DFT results

Ga1 La1 Pt2 Zn1 (I-4m2) by DFT-r2SCAN => number of electrons in occupied 3d states per Zn atom 10, centroid of the occupied Zn 3d PDOS (EF = 0) -7.44 eV, number of electrons in occupied 4s states per Ga atom 1.3, centroid of the occupied Ga 4s PDOS (EF = 0) -6.87 eV, number of electrons in occupied 4p states per Ga atom 2.3, centroid of the occupied Ga 4p PDOS (EF = 0) -3.63 eV
Al1 Ge1 W1 (Fdd2) by DFT-r2SCAN => average net Bader charge per W atom -0.89 e, average net Bader charge per Al atom 1.77 e, average net Bader charge per Ge atom -0.88 e
Ba2 Pd17 (R-3m) by DFT-r2SCAN => average Bader volume of Ba 23.0 Å³, average Bader volume of Pd 17.0 Å³
Ca3 Pt4 Si2 (C2/m) by DFT-r2SCAN => unscreened plasma frequency 3.88 eV, root-mean-square Fermi velocity 4.83 ×10⁵ m/s, ρλ 18.0 ×10⁻¹⁶ Ω m², lowest Drude plasma frequency 2.04 eV, largest principal plasma frequency 5.00 eV, ρ0λ along the best axis 11.2 ×10⁻¹⁶ Ω m²
cubic BaPbO3 by DFT-r2SCAN => CIE 1976 lightness 46, a* value 0.00, b* 0.00, colour coordinate C* (CIELAB) 0.00
TlGdTe2 (R-3m) by r2SCAN+rVV10 => formation energy -1.22 eV/atom
B1 Ni2 (P-1) by DFT-r2SCAN => atomic volume 9.3 A^3/atom [measured: B1 Ni2 (I4/mcm): volume 8.82 Å³/atom (diffraction)]
La5Mo4O16 (P1) by r2SCAN+U => 24 component of the elastic stiffness tensor in Voigt notation 1.0 GPa, 25 component of the elastic stiffness tensor in Voigt notation 5.0 GPa, 26 component of the elastic stiffness tensor in Voigt notation -10.6 GPa, 34 component of the elastic stiffness tensor in Voigt notation -15.3 GPa, 35 component of the elastic stiffness tensor in Voigt notation 4.8 GPa, 36 component of the elastic stiffness tensor in Voigt notation -7.1 GPa
Ag1 Au5 Cu6 (Cmmm) by DFT-r2SCAN => calculated energy band gap 0.00 eV
Ag1 Ge1 Sr1 Zn2 (Imm2) by DFT-r2SCAN => B0 64 GPa
In1 Pu1 S4 Tl2 (P2/m) by r2SCAN+rVV10 => formation energy -1.07 eV/atom
Pd3 Se4 (Fd-3m) by DFT-r2SCAN => real part of the dielectric function at 633 nm -6.0, dielectric loss factor ε″ at 633 nm wavelength 21
C13H10BrN3O2 (P-1) by r2SCAN+rVV10 => number of electrons in occupied 2p states per N atom 3.3, VBM-referenced center of mass of the occupied N 2p partial DOS -4.58 eV, number of electrons in occupied 4p states per Br atom 5.0, VBM-referenced center of mass of the occupied Br 4p partial DOS -2.33 eV
Ag3 Sc2 Sn3 (Pmmm) by DFT-r2SCAN => average Bader volume of Sc 12.2 Å³, average Bader volume of Ag 21.1 Å³, average Bader volume of Sn 25.9 Å³
MnNb2O6 (Pbcn) by r2SCAN+U => magnetization M 0.00 μB per atom
Cl2 Cr1 F1 K1 (P4/mmm) by r2SCAN+U => Cr 3d partial density of states at the Fermi level per eV per Cr atom 0.14, Cl 3p partial density of states at the Fermi level per eV per Cl atom 0.021, F 2p partial density of states at the Fermi level per eV per F atom 0.003